First-principles data

Cd$_4$SSe$_2$Te (space group P2/m) | GGA-PBEsol | enthalpy of formation -0.39 eV atom⁻¹
CrB-type vanadium monoboride | mBEEF | volume per atom 8.9 Å³/atom; vs experiment: volume 9.16 Å³/atom (295 K, diffraction)
ordered Ge$_{0.5}$Sn$_{0.5}$O$_2$ (space group C2) | GGA-PBEsol | enthalpy of formation -1.51 eV atom⁻¹
Ti$_9$Hg$_3$CN$_2$ (space group P-3m1) | r²SCAN | mass per unit volume 8.159 g/cc | mean nearest-neighbour (NN) spacing 2.259 Å | lattice constant a 5.905 Å | cell parameter along the c axis 7.228 Å | mean Hg-site bond distance (CN = 12) 2.952 Å
CaB2F8 (space group P-3m1), +1.6% biaxial strain in the (0001) plane | HSE | theoretical lowest direct bandgap 10.08 eV
FeCu2 (space group Fmmm), +0.75% biaxial strain in the (001) plane | GGA-PBEsol (remark: not the ground state) | lattice constant a 3.506 Å | b-axis length 3.545 Å | cell parameter along the c axis 10.90 Å | mass per unit volume 8.973 g/cc | mean nearest-neighbour (NN) spacing 2.493 Å | minimum distance from Cu to its nearest neighbors 2.493 Å
Cd3Hg3S2Te4 (space group P3m1) | GGA-PBEsol | volume per atom 31.2 Å³/atom
MnCo$_4$In$_3$ (space group R-3m), +1% biaxial strain in the (0001) plane | r²SCAN | magnetic moment 0.96 μ_B/atom
CoNiGeSi$_3$ (space group R3m) | MACE-MPA-0 (machine-learned potential) | volume per atom 13.8 Å³/atom
BaMgS$_2$ (space group Pmmn) | r²SCAN | speed of sound (shear waves, polycrystal) 2.741 km s⁻¹ | Debye temperature (elastic) 309.1 K
Mg5HgS4Te2 (space group P3m1) | GGA-PBEsol | frequency of the lowest Γ-point optical mode (negative values denote imaginary frequencies) 21.91 cm⁻¹
Rb2CaF2I2 (space group I4/mmm) | PET-MAD-S 1.6 (machine-learned potential) | volume per atom 29.3 Å³/atom
LaAlP2O6 (space group R-3m), at 10 GPa | HSE | theoretical band gap 4.33 eV
LiFe$_3$C (space group Pm-3m) | MS-PBEl | theoretical band gap 0.00 eV
InGaWO$_6$ (space group P-31c) | LDA | conduction-band effective mass 1.24 m_e
CsO$_2$Cl (space group Cmcm), +3% biaxial strain in the (100) plane, other dimensions held | GGA-PBEsol | conduction-band effective mass 0.86 m_e